Simulation summary

We ran HSE on Pb4Zr3TiO12 [R3m] and found that its ΔH_f is -2.49 eV atom⁻¹.
When KPdTe [Pnma, orthorhombic] is calculated with GGA-PBEsol, the volume is 30.1 Å³ per atom.
When GePS [P2221, orthorhombic] is calculated with Boltzmann equation in the hybrid HSE06+D3 (remark: relaxed again to a b axis 9% shorter than its try's), the lattice thermal conductivity anisotropy κ_max/κ_min at 300 K (HSE06) is 5.8, the off-diagonal share of the lattice thermal conductivity at 300 K in an HSE06 BTE calculation is 0.97 %, the mean phonon Γ/ω (HSE06, 300 K) is 0.6 %, the smallest principal value of the lattice thermal conductivity tensor at 300 K (HSE06) is 1.99 W/m·K and the average κ_L at 300 K (HSE06, BTE) is 8.13 W/m·K.
When Cs2(NO3)(N3) [Pmc21, orthorhombic] is calculated with r²SCAN+rVV10, the density is 3.66 g cm⁻³, the formation energy with respect to competing phases is 42 meV atom⁻¹ and the cohesive energy of the solid is 4.00 eV atom⁻¹.
We ran r²SCAN on PdAlGe [Amm2, orthorhombic] and found that its net spin moment is 0.00 μB per atom.
We ran r²SCAN on the (1 2 0) AgO2 surface [P42/mnm, tetragonal] (remark: perhaps lowered by a distortion) and found that its surface energy γ is 0.37 J/m^2.
When Ag3CuSi2Te6 [P1, triclinic] (temperature: 300, bands: hse06, carriers: holes, doping: 19) is calculated with AMSET without the carriers' screening of phonons (r²SCAN's bands fitted to HSE06's, with spin-orbit coupling), the AMSET-calculated hole mobility μ_h at 300 K is 295 cm²/Vs, the μ_h (AMSET, 300 K, second-best axis) is 169 cm²/Vs, the Fröhlich scattering fraction for holes in the impurity-free crystal at 300 K is 91 %, the inverse hole lifetime due to polar phonons in the impurity-free crystal at 300 K is 16.2 per ps, the μ_p from AMSET at 300 K and 10¹⁹ holes/cm³ is 133 cm²/Vs and the p-type conductivity at p = 10¹⁹ cm⁻³ and 300 K (AMSET) is 214 S/cm.
We ran r²SCAN on tetragonal LiLuF4 and found that its ΔH_f is -4.01 eV atom⁻¹.
When CaTiO3 [R-3c, rhombohedral] is calculated with r²SCANh, the calculated E_g is 3.64 eV. Measurements on CaTiO3 (orthorhombic perovskite, Pnma) find a band gap of 3.5 eV.
We ran r²SCAN with the coupling to phonons on TiNbC2 [R-3m, rhombohedral] and found that its r2SCAN Sommerfeld coefficient is 4.49 mJ/(mol K²).
When Ag2Be17S18 [P-4m2, tetragonal] is calculated with HSE, the ΔH_f is -1.08 eV atom⁻¹.
When 2H-SiC [P63mc] is calculated with HSE, the calculated minimum direct band gap is 5.06 eV and the density is 3.24 g cm⁻³. When SiC (P63mc) is measured, the density is 3.2 g/cm³ (2H wurtzite, single crystal, X-ray density, X-ray diffraction). When SiC (3C, F-43m) is measured, the smallest direct gap is 6.0 eV (298 K).
When C14 MoBe2 [P63/mmc, hexagonal] is calculated with PBEsol with the coupling to phonons, the Sommerfeld coefficient is 3.25 mJ/(mol K²).
We ran HSE on Al4O3(AsO4)2 [R32, rhombohedral] and found that its calculated E_g is 4.49 eV.
When Na6Ho8O12(O2)3 [P21/c] is calculated with r²SCAN0, the volume is 13.3 Å³ per atom.
When CsRb3Ir4Ta4O24 [P312, trigonal] is calculated with r²SCAN (remark: without scattering by spins), the κ_ph,a (300 K, r2SCAN BTE) is 2.22 W/m·K, the κ_L along b at 300 K (r2SCAN, phonon BTE) is 2.22 W/m·K, the lattice thermal conductivity κ_L in the c direction at 300 K from the phonon BTE with the r2SCAN functional is 0.48 W/m·K, the isotope-pure κ_ph at T = 300 K, averaged over directions (BTE, r2SCAN) is 1.64 W/m·K and the κ_L along the highest-κ direction at 300 K (r2SCAN, BTE) is 2.22 W/m·K.
We ran r²SCAN, for the best-conducting or the mean polarisation on Mn3Pt [P63/mmc] (remark: above a zero of ε1 at 1.11 eV that is too damped to count) and found that its energy of the first plasmon for the polarisation of highest conductivity or averaged over polarisations is 11.17 eV.
We ran Boltzmann equation in the hybrid HSE06 on GeV2O6 [P-1, triclinic] (remark: without scattering by spins) and found that its κ_ph anisotropy ratio (max/min, 300 K, HSE06-BTE) is 2.43, its lattice contribution to the thermal conductivity at 300 K, minimized over direction (Boltzmann equation, HSE06 hybrid functional) is 7.90 W/m·K and its average lattice thermal conductivity at 300 K (HSE06) is 12.8 W/m·K.
When KBa3POTe [I4mm] is calculated with r²SCAN, the net spin moment is 0.00 μB per atom.
When HgAs4 [P41212, tetragonal] is calculated with r²SCAN, the density is 6.62 g cm⁻³ and the cohesive energy of the solid is 2.34 eV atom⁻¹.
We ran r²SCAN on Ta2VWRe4 [R-3m, rhombohedral] and found that its ΔH_f is -0.32 eV atom⁻¹.
We ran r²SCAN, with independent particles on MgV6O15 [Cm, monoclinic] and found that its film k at 365 nm is 0.53 and its film refractive index at 365 nm is 2.76.
When the (1 0 1) BiTeF surface [P4/nmm, tetragonal] is calculated with r²SCAN, the surface energy γ is 0.08 J/m^2.
When GeSe2 [P21/c, monoclinic] is calculated with r²SCAN+rVV10, the volume is 27.6 Å³ per atom.
When Mn3Ta2O8 [C2/c, monoclinic] is calculated with r²SCAN+U, the G is 51 GPa and the E-modulus is 137 GPa.
When BiSb3 [R-3m, rhombohedral] is calculated with r²SCAN, the net spin moment is 0.00 μB per atom.
When Mg3Zr12N16 [Im-3m, cubic] is calculated with r²SCAN, for the best-conducting or the mean polarisation, the energy of the first plasmon for the polarisation of highest conductivity or averaged over polarisations is 1.92 eV.
We ran r²SCAN, for the best-conducting or the mean polarisation on Y5As3 [P63/mcm, hexagonal] (remark: above a zero of ε1 at 1.21 eV that is too damped to count) and found that its energy of the first plasmon for the polarisation of highest conductivity or averaged over polarisations is 15.46 eV.
We ran r²SCAN+U+rVV10 on MnV3Cl8 [P-3m1, trigonal] and found that its site magnetic moment (max.) is 4.47 μB, its J_s is 0.00 T and its magnetic energy difference ΔE = E_other − E_FM (lowest-energy other order) is -22 meV per magnetic atom.
We ran GGA-PBEsol on Ba2Re2O9 [P212121, orthorhombic] and found that its G is 24 GPa and its E-modulus is 62 GPa.
When stibiocolumbite (NbSbO4) is calculated with HSE, the net spin moment is 0.00 μB per atom.
We ran r²SCAN on the (2 1 0) TiAuTl surface [F-43m, cubic] and found that its surface energy γ is 1.18 J/m^2.